Simulation summary

Within PBE, hexagonal La2O3 [P-3m1] (-0.8% biaxial strain in the (0001) plane) is found to have a volume per atom of 16.7 Å³/atom. When unstrained La2O3 (Ia-3) is measured, the volume is 18.62 Å³/atom (diffraction).

strontium iron vanadium oxide (Sr₃FeVO₇) [I4mm] was studied in PBE+U, where its largest atomic spin magnetic moment equals 4.160 μ_B.

Within HSEsol, Mg₆SiSnGe [Imm2] (+0.8% biaxial strain in the (010) plane) (remark: doubtful: the step to a band edge, which was taken from another method's bands, may not hold here) is found to have a calculated band-gap energy of 0.43 eV.

Within PBE, 1T-PdTe₂ (-3% biaxial strain in the (0001) plane) is found to have a lowest Γ-point phonon frequency excluding acoustic modes (imaginary reported as negative) of 82.58 1/cm.

iridium platinum oxide (IrPtO₄) [Pmmm] was studied in PBE, where its unit-cell parameter a equals 3.213 angstrom, its unit cell dimension b equals 6.439 angstrom, its unit-cell edge length c equals 6.457 angstrom, its ρ_calc equals 11.22 g cm⁻³, its average nearest-neighbor distance equals 1.991 angstrom and its shortest bond length from Pt to its first coordination sphere equals 1.997 angstrom.

Within r2SCAN, Co₂NiCu intermetallic [Pmm2] (-3.6% biaxial strain in the (001) plane) is found to have a total magnetic moment per atom of 1.06 μ_B/atom.

Within LDA, NaZn₂Mg₂ intermetallic [I4/mmm] is found to have a ρ_calc of 3.270 g cm⁻³, an average nearest-neighbor distance of 2.782 angstrom, a unit-cell parameter a of 3.715 angstrom, a unit-cell edge length c of 14.89 angstrom and a mean Mg-site bond distance (CN = 5) of 2.841 angstrom.

Within r2SCAN, W₂IrPt intermetallic [Pmm2] (+1% uniaxial strain along [010]) is found to have a unit-cell parameter a of 2.754 angstrom, a unit cell dimension b of 4.516 angstrom, a unit-cell edge length c of 4.882 angstrom, a ρ_calc of 20.65 g cm⁻³, an average nearest-neighbor distance of 2.754 angstrom and a shortest bond length from Ir to its first coordination sphere of 2.754 angstrom.